At the BEEF-vdW level, Hf2CrSi6 (space group C222) shows a volume of 14.8 Å³/atom.

At the GW (G0W0@r2SCAN) level, orthorhombic barium disilicide (biaxially strained by +2.4% in the (100) plane) shows a calculated band gap of 1.45 eV. Measurements on unstrained BaSi2 (Pnma) find a band gap of 1.24 eV (diffuse reflectance).

At the DFT-r2SCAN level, Rh4NiAgZn6 (space group I4/mmm) shows a formation energy of -0.34 eV/atom.

According to DFT-PBEsol, ordered RuNiGe1.5Si0.5 (space group Pm) has a density of states within about 0.2 eV of the Fermi level of 0.424 states/eV per atom.